Calculated properties

r2SCAN gives La substituting for Y in YTaN2 (Pnma) (1 in 8) a lattice constant a of 5.683 Å, a lattice constant b of 3.251 Å, a lattice constant c of 11.02 Å, a mean distance from the doped site to its 7 nearest neighbours of 2.543 Å and a change in volume per atom of 1.492 %.
r2SCAN gives Ta3Mo2 (R-3m) a lattice constant a of 4.529 Å and a lattice constant c of 14.29 Å.
r2SCAN predicts that a (101)-oriented surface of FeZn (P4/mmm) (10.5 Å film) (remark: doubtful: it includes the strain energy of another functional's geometry) has a surface energy of 1.72 J/m2.
r2SCAN gives an Ag_Cd center in Cd2Zn3O5 (Imm2) (1 in 6) a net spin moment of the cell of 1 μB and a largest spin moment on one atom of 0.312 μB.
LDA gives a neutral Cd vacancy (next to 6 Te) in Pb6Cd2SeTe7 (Pm) (32-atom cell, from the pure elements) (remark: doubtful: it includes the strain energy of another functional's geometry) a defect formation energy of 1.57 eV.
HSE06 predicts that a neutral Cu interstitial in Bi2Se3 (P-1) (30-atom cell, Bi-rich) (remark: doubtful: it includes the strain energy of another functional's geometry) has a defect formation energy of 0.69 eV.
PBEsol gives a (001)-oriented surface of PdNi2B (Cmcm) (6.6 Å film) a surface energy of 2.34 J/m2.
SOGGA gives a (010)-oriented surface of Ti5V3C2N2 (Cm) (3.4 Å film) a work function of 3.56 eV.
PBEsol gives W8Sn (I4/mmm) an energy of formation of 0.15 eV/atom.
PBEsol gives the (100) surface of HfNb2N (P4/nmm) (4.9 Å film) a density of states within about 0.2 eV of the Fermi level of 0.714 states/eV per atom.
r2SCAN+D3(BJ) predicts that a S_I center in LaFBrI (R3m) (1 in 7) has a substitution energy of 2.28 eV.
PBEsol predicts that Ca3STe2 (P63/mmc) has an energy of formation of -1.76 eV/atom.
vdW-DF2 gives a Cu_Ru center in SrRu2SiP (I4mm) (1 in 10) (remark: doubtful: it includes the strain energy of another functional's geometry) a substitution energy of 1.13 eV.
HSEsol gives a Pt_V center in kagome-staircase nickel orthovanadate (1 in 4) a theoretical widest gap near the Fermi level of 1.520 eV, a theoretical gap between filled and empty levels of 1.520 eV, a net spin moment of the cell of 11 μB and a largest spin moment on one atom of 1.693 μB. As measured, undoped Ni3V2O8 (Kagome staircase, Cmce) has a band gap of 2.29 eV (single crystal, 300 K, optical absorption).
r2SCAN gives a sheet of Y2GeCl2 (R-3m) (3 layers) an ionization energy of 4.38 eV.
r2SCAN gives a V_Nb× center in Nb2F5 (Im-3m) (42-atom cell) a mean outward shift of the defect site's first shell of neighbours of 0.122 Å and a largest shift of a host atom of 0.263 Å.
PBEsol gives a (100)-oriented surface of YTiGe (I4/mmm) (4.0 Å film) a work function of 3.31 eV.
r2SCAN predicts that Sc3VIr12 (Im-3m) has a density of states within about 0.4 eV of the Fermi level of 0.843 states/eV per atom and an energy of mixing from VIr3 and ScIr3 in the Pm-3m structure of -5.855 meV/atom.
r2SCAN predicts that Cs2ThH2S4 (P-1) has a lattice constant a of 4.148 Å, a lattice constant b of 7.663 Å and a lattice constant c of 9.214 Å.
vdW-DF3-opt1 gives a Hf_V center (site 1 of 4) in ZrTi3V8 (P3m1) (1 in 24) a density of states within about 0.4 eV of the Fermi level of 1.726 states/eV per atom.
MS0 gives the (11-20) surface of Mg4SeTe3 (R3m) (11.2 Å film) (remark: doubtful: it includes the strain energy of another functional's geometry) a surface energy of 0.38 J/m2.
HISS predicts that a (11-20)-oriented surface of Hf3C2 (R-3m) (9.8 Å film) has a theoretical band gap of 0.00 eV.
PBEsol predicts that a Te_Se center in TiSn3S6Se2 (R-3m) (1 in 4) has a theoretical gap between filled and empty levels of 0.041 eV.
B1WC predicts that As substituting for S (next to 2 Hg and 4 Mg) in Mg3HgS4 (Cmmm) (1 in 16) has a theoretical gap between filled and empty levels of 0.000 eV.